Calculated properties

| Compound | Symmetry | Method | Remark | Result | experimental value |
|---|---|---|---|---|---|
| CoPdCu₂In | P3m1 | r²SCAN | not the ground state | density 8.868 g/cm³; mean nearest-neighbour distance 2.507 Å; lattice parameter a 4.062 Å; length of lattice vector c 5.336 Å; mean distance between the copper site and the 11 closest atoms 2.618 Å | - |
| MoSiSb | P4/nmm | r²SCAN | - | density 7.779 g/cm³; mean nearest-neighbour distance 2.646 Å; lattice parameter a 3.606 Å; length of lattice vector c 8.070 Å; mean distance between the molybdenum site and the 9 closest atoms 2.751 Å | - |
| FeNi2Te3 | R-3c | r²SCAN | - | density 8.054 g/cm³; mean nearest-neighbour distance 2.636 Å; lattice parameter a 7.063 Å; length of lattice vector c 15.92 Å; average distance between Fe and its 8 nearest neighbours 2.700 Å; average distance between Ni and its 8 nearest neighbours 2.687 Å | - |
| Mg6Pd2Cu | P-3m1 | r²SCAN | - | density 4.477 g/cm³; mean nearest-neighbour distance 2.677 Å; lattice parameter a 4.589 Å; length of lattice vector c 8.586 Å; mean distance between the copper site and the 8 closest atoms 2.707 Å | - |
| SnTiMoS5Se | Cm | r2SCAN+rVV10 | - | density 4.482 g/cm³; mean nearest-neighbour distance 2.448 Å; lattice parameter a 13.15 Å; b 3.429 Å; length of lattice vector c 8.581 Å; interaxial angle β in the conventional cell 106.1 degrees | - |
| NiPdSn | I4/mmm | r²SCAN | - | density 9.806 g/cm³; mean nearest-neighbour distance 2.663 Å; lattice parameter a 3.895 Å; length of lattice vector c 12.67 Å; mean distance between the palladium site and the 9 closest atoms 2.711 Å | - |
| CTe2 | R-3c | r2SCAN+D3(BJ) | - | density 4.269 g/cm³; mean nearest-neighbour distance 1.904 Å; lattice parameter a 13.09 Å; length of lattice vector c 16.81 Å; average distance from the Te site to its first coordination shell 1.904 Å | - |
| CaHgF4 | P4/mmm | r²SCAN | - | density 6.276 g/cm³; mean nearest-neighbour distance 2.373 Å; average distance between Ca and its 8 nearest neighbours 2.366 Å; average distance between Hg and its 8 nearest neighbours 2.409 Å | - |
| Cd₄S₃Te | Pm | HSE | - | density 5.041 g/cm³; mean nearest-neighbour distance 2.580 Å; lattice parameter a 6.978 Å; b 4.284 Å; length of lattice vector c 7.421 Å; interaxial angle β in the conventional cell 90.11 degrees | - |
| Mo₂Zn₂C | P6₃/mmc | r²SCAN | - | density 7.692 g/cm³; mean nearest-neighbour distance 2.307 Å; lattice parameter a 2.993 Å; length of lattice vector c 18.63 Å; mean distance between the zinc site and the 10 closest atoms 2.888 Å | - |
| RhNiHg₂ | P4/mmm | r²SCAN | - | density 14.58 g/cm³; mean nearest-neighbour distance 2.752 Å; lattice parameter a 4.445 Å; length of lattice vector c 3.244 Å; mean distance between the mercury site and the 8 closest atoms 2.752 Å | - |
| TiNiCo4 | F-43m | r²SCAN | doubtful | density 8.030 g/cm³; mean nearest-neighbour distance 2.453 Å; lattice parameter a 6.567 Å; mean distance between the nickel site and the 16 closest atoms 2.752 Å | - |
| cubic silicon hexaboride | - | GGA-PBEsol | - | density 2.219 g/cm³; mean nearest-neighbour distance 1.843 Å; lattice parameter a 4.113 Å; mean distance between the silicon site and the 24 closest atoms 3.022 Å | a = 4.13 Å (diffraction); SiB6 (Pnnm): density = 2.43 g/cm³ (ceramic, sintered) |
| IrCo₂AlGa₂ | I4mm | r²SCAN | - | density 10.74 g/cm³; mean nearest-neighbour distance 2.484 Å; lattice parameter a 4.133 Å; length of lattice vector c 17.25 Å; average distance between Al and its 14 nearest neighbours 2.673 Å; average distance between Ga and its 14 nearest neighbours 2.691 Å | - |
| CaAg₂SiS₃Se | P1 | r²SCAN | - | density 4.300 g/cm³; mean nearest-neighbour distance 2.336 Å; lattice parameter a 6.070 Å; b 6.074 Å; length of lattice vector c 6.115 Å; mean distance between the calcium site and the 8 closest atoms 3.163 Å | - |
| MgPbZnSe₃ | P3m1 | HSE | - | density 5.113 g/cm³; mean nearest-neighbour distance 2.585 Å; lattice parameter a 4.179 Å; length of lattice vector c 11.46 Å; mean distance between the lead site and the 4 closest atoms 2.951 Å | - |
| Pt2SnPdSe8 | P-1 | r2SCAN+D3(BJ) | - | density 7.798 g/cm³; mean nearest-neighbour distance 2.530 Å; lattice parameter a 6.599 Å; b 6.634 Å; length of lattice vector c 7.488 Å; average distance between Pd and its 6 nearest neighbours 2.534 Å | - |
| La2NbVO8 | I-4m2 | r²SCAN | - | density 4.801 g/cm³; mean nearest-neighbour distance 1.895 Å; lattice parameter a 7.522 Å; length of lattice vector c 6.720 Å; average distance between V and its 4 nearest neighbours 1.720 Å; average distance between Nb and its 4 nearest neighbours 1.845 Å | - |
| LaAu₂GeSi | I4mm | r²SCAN | - | density 10.39 g/cm³; mean nearest-neighbour distance 2.643 Å; lattice parameter a 4.416 Å; length of lattice vector c 10.39 Å; mean distance between the gold site and the 4 closest atoms 2.612 Å | - |
| Mg₂In₂IBr₃Cl₂ | Fmmm | HSE | - | density 4.033 g/cm³; mean nearest-neighbour distance 2.799 Å; lattice parameter a 9.733 Å; b 10.71 Å; length of lattice vector c 11.31 Å; average distance between Br and its 2 nearest neighbours 2.692 Å | - |
| BeZnSn2P2As2 | P1 | HSE | - | density 4.848 g/cm³; mean nearest-neighbour distance 2.324 Å; lattice parameter a 5.626 Å; b 5.627 Å; length of lattice vector c 6.912 Å; mean distance between the tin site and the 4 closest atoms 2.565 Å | - |
| LaPtCu₄ | F4̄3m | r²SCAN | - | density 10.64 g/cm³; mean nearest-neighbour distance 2.655 Å; lattice parameter a 7.161 Å; mean distance between the platinum site and the 16 closest atoms 2.999 Å | - |
| RbLi₂PBr₆ | R3̄ | r²SCAN | - | density 3.195 g/cm³; mean nearest-neighbour distance 2.697 Å; lattice parameter a 6.696 Å; length of lattice vector c 24.48 Å; mean distance between the phosphorus site and the 6 closest atoms 2.589 Å | - |
| CsScO2 | P4/nmm | r²SCAN | - | density 4.485 g/cm³; mean nearest-neighbour distance 2.216 Å; lattice parameter a 4.066 Å; length of lattice vector c 9.398 Å; mean distance between the cesium site and the 5 closest atoms 3.069 Å | - |